{"formula": "4H-gallium monoselenide", "case": "+1% uniaxial strain along [11-20]", "observed": "GaSe (P63mc): hole mass 1.33 m_e (film, 2 layers, in the basal plane, room-temperature ARPES)", "xc": "DFT-LDA", "orientationally averaged effective hole mass (harmonic average) [m_e]": 0.196}
{"formula": "Al₈Te₄Se₃S", "sg": "P3m1", "case": "-2.4% biaxial strain in the (0001) plane", "xc": "r2SCAN+D3(BJ)", "orientationally averaged effective hole mass (harmonic average) [m_e]": 0.328, "E_strain [meV atom⁻¹]": 11.36, "average of the two in-plane principal stresses (tension taken as positive) [GPa]": -2.838}
{"formula": "spinel MgRh2O4", "sg": "Fd-3m", "xc": "GGA-PBEsol", "orientationally averaged effective hole mass (harmonic average) [m_e]": 2.778}
{"formula": "Cd₃ZnF₈", "sg": "Cmmm", "xc": "GLLB-SC", "remark": "doubtful", "orientationally averaged effective hole mass (harmonic average) [m_e]": 2.064}
{"formula": "Sr₂LaRuO₆", "sg": "R-3", "xc": "GGA-PBEsol", "remark": "not the ground state; doubtful: the gap is so narrow that the bands may be inverted", "orientationally averaged effective hole mass (harmonic average) [m_e]": 3.552}
{"formula": "CaMg₂Bi₂", "sg": "P-3m1", "case": "+3% uniaxial strain along [0001], other dimensions held", "observed": "unstrained CaMg2Bi2 (P-3m1): hole mass 0.46 m_e (single crystal, density-of-states mass from room-temperature Seebeck and Hall data)", "xc": "LDA (VWN)", "orientationally averaged effective hole mass (harmonic average) [m_e]": 0.073}
{"formula": "KLaTi2O6", "sg": "Amm2", "xc": "GGA-PBEsol", "remark": "doubtful", "orientationally averaged effective hole mass (harmonic average) [m_e]": 1.432}
{"formula": "Ge₂N₂O", "sg": "Cmc2₁", "case": "-3% biaxial strain in the (010) plane, other dimensions held", "xc": "AM05", "orientationally averaged effective hole mass (harmonic average) [m_e]": 1.516}
{"formula": "HfZrO4", "sg": "P-4m2", "case": "+1% uniaxial strain along [110]", "xc": "vdW-DF2", "remark": "doubtful", "orientationally averaged effective hole mass (harmonic average) [m_e]": 1.562}
{"formula": "Hf₂ZrSSe₅", "sg": "P3m1", "xc": "PBE+D3(BJ)", "remark": "doubtful: the gap is so narrow that the bands may be inverted", "orientationally averaged effective hole mass (harmonic average) [m_e]": 0.251}
{"formula": "InGa3Al2N6", "sg": "P3m1", "case": "+2.4% biaxial strain in the (0001) plane", "xc": "GGA-PBE", "orientationally averaged effective hole mass (harmonic average) [m_e]": 0.616, "E_strain [meV atom⁻¹]": 14.68, "average of the two in-plane principal stresses (tension taken as positive) [GPa]": 7.885}
{"formula": "GeSn₃Si₂N₈", "sg": "C2", "case": "-1.5% biaxial strain in the (001) plane", "xc": "GGA-PBEsol", "orientationally averaged effective hole mass (harmonic average) [m_e]": 1.335, "E_strain [meV atom⁻¹]": 5.848, "average of the two in-plane principal stresses (tension taken as positive) [GPa]": -4.590}
{"formula": "K2Zn6O7", "sg": "P42/mnm", "case": "-1.5% biaxial strain in the (100) plane", "xc": "GGA-PBEsol", "remark": "doubtful", "orientationally averaged effective hole mass (harmonic average) [m_e]": 1.072}
{"formula": "Mo₃WS₈", "sg": "P-6m2", "xc": "GGA-PBE", "orientationally averaged effective hole mass (harmonic average) [m_e]": 0.720}
{"formula": "rock-salt silver monochloride", "sg": "Fm-3m", "case": "+2.4% biaxial strain in the (111) plane", "xc": "PBE+D3(BJ)", "remark": "doubtful", "orientationally averaged effective hole mass (harmonic average) [m_e]": 0.674}
{"formula": "Cu₂Cd₃P₁₀", "sg": "R3m", "case": "-1% uniaxial strain along [1-100]", "xc": "GGA-PBE", "remark": "doubtful", "orientationally averaged effective hole mass (harmonic average) [m_e]": 0.466}
{"formula": "SnGeSi₄N₈", "sg": "Pm", "case": "-1.2% uniaxial strain along [100]", "xc": "GFN1-xTB (tight binding)", "orientationally averaged effective hole mass (harmonic average) [m_e]": 2.485, "E_strain [meV atom⁻¹]": 1.022, "σ (uniaxial, tension positive) [GPa]": -2.174}
{"formula": "Ba3ZrTi2O9", "sg": "P4mm", "xc": "GGA-PBE", "orientationally averaged effective hole mass (harmonic average) [m_e]": 1.211}
{"formula": "Cd3ZnPbSeTe4", "sg": "C222", "xc": "GGA-PBE", "remark": "doubtful: the gap is so narrow that the bands may be inverted", "orientationally averaged effective hole mass (harmonic average) [m_e]": 0.557}
{"formula": "Na₃Ba₃BiP₂", "sg": "P-6", "case": "+5.4% shear strain between [0001] and [11-20]", "xc": "GGA-PBEsol", "orientationally averaged effective hole mass (harmonic average) [m_e]": 0.228, "E_strain [meV atom⁻¹]": 6.670, "shear stress component [GPa]": 1.299}
{"formula": "KLaAl₂As₂", "sg": "Pm", "xc": "GGA-PBE", "remark": "doubtful: the gap is so narrow that the bands may be inverted", "orientationally averaged effective hole mass (harmonic average) [m_e]": 0.233}
{"formula": "Cd₂Zn₄S₃Te₃", "sg": "Cm", "case": "+3% biaxial strain in the (001) plane, other dimensions held", "xc": "GGA-PBE", "remark": "doubtful", "orientationally averaged effective hole mass (harmonic average) [m_e]": 0.178}
{"formula": "cubic double perovskite barium zinc tungstate", "case": "+2.4% uniaxial strain along [110], other dimensions held", "xc": "GGA-PBEsol", "remark": "doubtful", "orientationally averaged effective hole mass (harmonic average) [m_e]": 0.813}
{"formula": "silicon(IV) selenide (SiSe₂)", "sg": "Ibam", "case": "-2.4% uniaxial strain along [001]", "xc": "PBE+D3(BJ)", "orientationally averaged effective hole mass (harmonic average) [m_e]": 1.202, "E_strain [meV atom⁻¹]": 4.546, "σ (uniaxial, tension positive) [GPa]": -2.054}